First-principles data

Compound  Space group  Case  Theory  Remark  Result  lab value
pyrite-type GeN2(100) surface  Pa-3, cubic  -  r²SCAN+rVV10  -  semilocal electron affinity 2.66 eV; semilocal ionisation energy 5.68 eV  -
monoclinic K3GdBr3Cl3  P2_1, monoclinic  -  an estimate of Ce³⁺'s light (r²SCAN+U ΔSCF and a learned potential's force constants)  -  estimated Stokes shift of Ce³⁺ 0.12 eV; estimated width of each of Ce³⁺'s two emission bands at 300 K 132 meV  -
Sc4V23FeGe24  C2  (11-1) surface  DFT (PBEsol)  -  surface energy 2.1 J/m²  -
tetragonal ZrOTe  P4/nmm, tetragonal  -  r²SCAN+D4  -  volume 20 Å³ per atom  -
SiN2  Pa-3  Sb on Si's site  r²SCAN, against HSE06's band edges  -  defect's donor level, below the conduction-band bottom 3.14 eV; defect's acceptor level, above the valence-band top 3.59 eV; defect's deepest level, from the nearer band edge 3.14 eV  -
monoclinic InSbS  C2/m, monoclinic  -  r²SCAN+rVV10  -  density 5.05 g/cm³; energy above competing phases 57 meV/atom; cohesive energy 3.27 eV/atom  -
tetragonal AgMg2GaTe4  I-42m, tetragonal  lithium on the gallium site (LiGa)  the study of a defect (r²SCAN+rVV10, against HSE06's band edges, with one trapped carrier's self-interaction removed)  -  defect's formation energy in mid-gap, under the growth that favours it 1.00 eV  -
triclinic Ga7AlO12  P-1, triclinic  iron in an interstitial position (Fe_i)  the study of a defect (r²SCAN, against HSE06's band edges)  -  defect's formation energy in mid-gap, under the growth that favours it 1.89 eV; interstitial's formation energy in mid-gap, from its element 1.89 eV  -
monoclinic SnGe2O6  C2/c, monoclinic  -  the study of doping limits (r²SCAN, against HSE06's band edges)  -  n-type doping limit below the conduction-band bottom -1.05 eV  -
alarsite (aluminium arsenate)  -  -  r²SCAN0  -  theoretical least direct gap 7.75 eV; density 3.36 g/cm³; energy above competing phases -100 meV/atom  density 3.25 g/cm³ (trigonal, 298 K)
monoclinic Ca2Pd2Ga  C2/c, monoclinic  -  r2SCAN meta-GGA  -  magnetic moment 0.0 μB per atom  -
tetragonal AgCuZnSiTe4(110) surface  I-4, tetragonal  -  RPBE  -  adsorption energy of H by RPBE 0.48 eV  -
orthorhombic MoPt  Pmma, orthorhombic  face: (1 0 0), rich: Pt  r2SCAN meta-GGA  -  surface energy of the lowest termination of (100) at the Pt-rich limit 2.20 J/m²; work function of the lowest termination of (100) at the Pt-rich limit 5.14 eV  -
monoclinic lanthanum hafnium oxide  P2_1/c, monoclinic  -  r2SCAN meta-GGA  -  shear modulus 35 GPa; Young's modulus 93 GPa  -
RhAs2  P21/c  -  HSE06 hybrid DFT  -  theoretical least direct gap 0.77 eV; theoretical band gap with spin-orbit coupling 0.70 eV  optical gap 1.15 eV (powder, 298 K, diffuse reflectance)
trigonal LiCu2S2(20-21) surface  P-3m1, trigonal  -  r2SCAN meta-GGA  -  surface energy 0.4 J/m²  -
triclinic Ca3Fe2Re2O12  P1, triclinic  -  r2SCAN meta-GGA  -  shear modulus 77 GPa; Young's modulus 198 GPa  -
tetragonal KCd2Sb2(104) surface  I4/mmm, tetragonal  -  r²SCAN+rVV10  -  surface energy 0.3 J/m²  -
orthorhombic YFeSi2(170) surface  Cmcm, orthorhombic  -  r2SCAN meta-GGA  -  surface energy 1.4 J/m²  -
orthorhombic Cu31Si4Cl  Pmm2, orthorhombic  no spin  r2SCAN meta-GGA  -  volume 12 Å³ per atom  -
monoclinic Mn3Pd7  C2/m, monoclinic  -  r2SCAN meta-GGA  -  density 10.15 g/cm³; energy above competing phases 8 meV/atom; cohesive energy 4.25 eV/atom; states at Fermi level 0.52 per eV per atom  -
Cs16Ag7Nd8MgBr48  Fm-3m  -  HSEsol  4f levels left out  theoretical band gap 0.0 eV  -
cubic HoZrAl4  F-43m, cubic  -  r2SCAN meta-GGA  -  bulk modulus 104 GPa  -
MnP-type tungsten monophosphide  -  -  r2SCAN meta-GGA  -  volume 15 Å³ per atom  volume 14.39 Å³/atom (diffraction)
rhombohedral Sr2Rh3Zn(0001) surface  R-3m, rhombohedral  -  r2SCAN meta-GGA  -  surface energy 1.0 J/m²  -
orthorhombic Zn2GaPN4  Pmn2_1, orthorhombic  -  r2SCAN meta-GGA  -  magnetic moment 0.0 μB per atom  -
hexagonal GdHCl2  P6_3/mmc, hexagonal  -  HSE06 hybrid DFT  -  theoretical least direct gap 5.34 eV  -
NiAs-type titanium monoarsenide  -  -  DFT (PBEsol)  -  theoretical band gap 0.0 eV  -
trigonal Na2Pb2S3(10-11) surface  P-3m1, trigonal  -  r²SCAN+rVV10  -  surface energy 0.2 J/m²  -
D019 MoRh3(30-31) surface  -  -  r2SCAN meta-GGA  -  surface energy 2.8 J/m²  -
monoclinic Sc3Bi2Te  C2/m, monoclinic  -  r²SCAN+rVV10  -  density 7.16 g/cm³; energy above competing phases 18 meV/atom; cohesive energy 4.37 eV/atom; states at Fermi level 0.39 per eV per atom  -
orthorhombic Cd4Se3S  Pmn2_1, orthorhombic  nitrogen on the sulfur site (NS)  the study of a defect (r²SCAN+rVV10, along one configuration coordinate)  -  width of the defect's emission band at half its height, at 300 K 0.19 eV  -